| Compound | Symmetry | observed | Method | Result |
|---|---|---|---|---|
| SnZn$_{2}$GeAs$_{4}$ | I$\bar{4}$, #82 | - | HSE | computed E$_{g}$^dir 0.88 eV; computed fundamental gap including spin–orbit effects 0.76 eV; computed minimum direct band gap with spin-orbit coupling 0.76 eV |
| Ti$_{2}$GaKO$_{6}$ | C2/c, #15 | - | HSE | computed E$_{g}$^dir 5.18 eV; computed fundamental gap including spin–orbit effects 5.16 eV |
| ScSbO$_{3}$ | R3m, #160 | - | r²SCAN | computed E$_{g}$^dir 4.02 eV; computed fundamental gap including spin–orbit effects 3.91 eV |
| MoBr6 | R-3 | - | HSE | computed E$_{g}$^dir 0.78 eV; computed fundamental gap including spin–orbit effects 0.60 eV; computed minimum direct band gap with spin-orbit coupling 0.60 eV |
| Al$_{3}$LaO$_{6}$ | C2/c, #15 | - | GW (G₀W₀@r2SCAN) | computed E$_{g}$^dir 6.97 eV; QP weight at the VBM 0.78; quasiparticle residue at the bottom of the conduction band 0.85; computed fundamental gap including spin–orbit effects 6.88 eV; computed minimum direct band gap with spin-orbit coupling 6.97 eV |
| Li3LaU2Se6 | C2/m | - | HSE | computed E$_{g}$^dir 0.79 eV |
| RbTlInCl6 | P312 | - | r2SCAN+rVV10 | computed E$_{g}$^dir 0.48 eV; computed fundamental gap including spin–orbit effects 0.35 eV |
| C$_{18}$H$_{34}$N$_{4}$O$_{10}$U | P$\bar{1}$, #2 | - | HSE | computed E$_{g}$^dir 3.65 eV; computed fundamental gap including spin–orbit effects 3.47 eV; computed minimum direct band gap with spin-orbit coupling 3.47 eV |
| NaSb$_{3}$F$_{10}$ | P6$_{3}$, #173 | band gap = 5.0 eV | HSE | computed E$_{g}$^dir 6.35 eV; computed fundamental gap including spin–orbit effects 6.28 eV; computed minimum direct band gap with spin-orbit coupling 6.28 eV |
| Ga$_{2}$FeAc$_{3}$O$_{9}$ | P$\bar{3}$m1, #164 | - | HSE | computed E$_{g}$^dir 3.51 eV; computed fundamental gap including spin–orbit effects 3.46 eV |
| U6O11 | Cm | - | HSE | computed E$_{g}$^dir 0.71 eV |
| Cs2(HTe)(SeH) | Pm | - | HSE | computed E$_{g}$^dir 3.46 eV; computed fundamental gap including spin–orbit effects 3.18 eV; computed minimum direct band gap with spin-orbit coupling 3.22 eV |
| NbThN$_{3}$ | Cmcm, #63 | - | HSE | computed E$_{g}$^dir 1.96 eV; computed fundamental gap including spin–orbit effects 1.97 eV; computed minimum direct band gap with spin-orbit coupling 1.98 eV |
| Ba2ZnMoO6 | Fm-3m | - | GW (G₀W₀@r2SCAN) | computed E$_{g}$^dir 3.89 eV; QP weight at the VBM 0.73; quasiparticle residue at the bottom of the conduction band 0.78; computed fundamental gap including spin–orbit effects 3.83 eV; computed minimum direct band gap with spin-orbit coupling 3.89 eV |
| C$_{13}$H$_{11}$N$_{3}$O$_{3}$ | Pc, #7 | - | HSE | computed E$_{g}$^dir 2.13 eV; computed fundamental gap including spin–orbit effects 2.08 eV |
| C28H28N2O8 | P-1 | - | r2SCAN+rVV10 | computed E$_{g}$^dir 3.12 eV |